Simulation summary

With HSE, we obtain for GeTiO3 (P4mm) a computed smallest direct gap of 4.019 eV.

With GW (G0W0 from PBE), we obtain for Ba2AlTaO6 (P4/mmm, No. 123) a computed smallest direct gap of 2.892 eV.

With PBEsol0, we obtain for anatase-type SnO2 a computed smallest direct gap of 4.016 eV. Experiment gives SnO2 (P42/mnm) a band gap of 3.6 eV (300 K, optical).

With PBE0, we obtain for HfTi2SiO8 (Pm, No. 6) a computed smallest direct gap of 4.096 eV.

Calculations on zinc-blende AlAs (F-43m) with HSE yield a computed smallest direct gap of 2.937 eV. When it is measured, the smallest direct gap is 3.03 eV (zincblende, 300 K, excitonic gap, photoluminescence).

With HSE06@PBE, we obtain for SiO2 (I4/mmm) (+1% biaxial strain in the (001) plane) a computed smallest direct gap of 7.144 eV. In the lab, unstrained SiO2 (P42/mnm) shows an optical gap of 8.75 eV (single crystal, 290 K, optical absorption threshold).

With WC, we obtain for Ge2Sc2S2Te3 (Cm, No. 8) a computed smallest direct gap of 0.518 eV.

With r²SCAN, we obtain for RbAlF4 (Pmmn, No. 59) a computed smallest direct gap of 8.282 eV.

With mBJ, we obtain for Cs3KAg2Bi2 (Pm) a computed smallest direct gap of 1.442 eV.

With r2SCAN+D3(BJ), we obtain for orthorhombic Ba2SiO4 (Pnma, No. 62) (at a pressure of 3 GPa) a computed smallest direct gap of 5.551 eV.

With GGA-PBEsol, we obtain for Ba2F2ClI (P4mm, No. 99) (-1% [110] uniaxial strain) a computed smallest direct gap of 4.289 eV.

Calculations on willemite-II Si3N4 (I-43d) (-0.5% biaxial strain in the (111) plane) with PBE+D3 yield a computed smallest direct gap of 4.265 eV. In experiments on unstrained Si3N4 (Fd-3m), the band gap is 5.05 eV.

Calculations on In2AlP2As (P3m1, No. 156) (at a pressure of 0.5 GPa) with GW (G0W0 from PBE) yield a computed smallest direct gap of 1.427 eV.

With DFT-LDA, we obtain for α-SnSe (Pnma, No. 62) a computed smallest direct gap of 0.552 eV. Experimentally, it has a smallest direct gap of 1.05 eV (orthorhombic layered Pmcn, 300 K, polarised white-light reflection/transmission).

Calculations on GeSi11 (Pmm2, No. 25) with TASK yield a computed smallest direct gap of 1.162 eV.

With r²SCAN, we obtain for Cd3Mg3S5Se (P3m1, No. 156) a computed smallest direct gap of 2.226 eV.

Calculations on AgAuF4 (I4/mcm) (on the lattice of NaAuF4) with HSE06@PBE yield a computed smallest direct gap of 3.075 eV.

With HSE, we obtain for SiGe (P-3m1) (+1.2% biaxial strain in the (0001) plane) a computed smallest direct gap of 0.793 eV.

With r2SCAN+rVV10, we obtain for KLaTe2 (R-3m) a computed smallest direct gap of 2.435 eV.

Calculations on CaZn2P2 (P-3m1, No. 164) ((11-20) biaxial strain, ε∥ = +1.5%, ε⊥ = 0) with HSE06@PBE yield a computed smallest direct gap of 1.829 eV.

With GGA-PBE, we obtain for Ge5SiN8 (F-43m, No. 216) (+1.5% strain along the [001] axis, no transverse cell relaxation) a computed smallest direct gap of 1.786 eV.

With PBEsol0, we obtain for PbTiO3 (R3m, No. 160) (-2% [0001] uniaxial strain) a computed smallest direct gap of 3.947 eV.

With HSE, we obtain for TiSn3S7Se (P3m1, No. 156) a computed smallest direct gap of 0.985 eV.

Calculations on SnGe2Si3N8 (Pm, No. 6) (biaxial ε∥ = +2.4%, (010) plane) with optB88-vdW yield a computed smallest direct gap of 1.869 eV.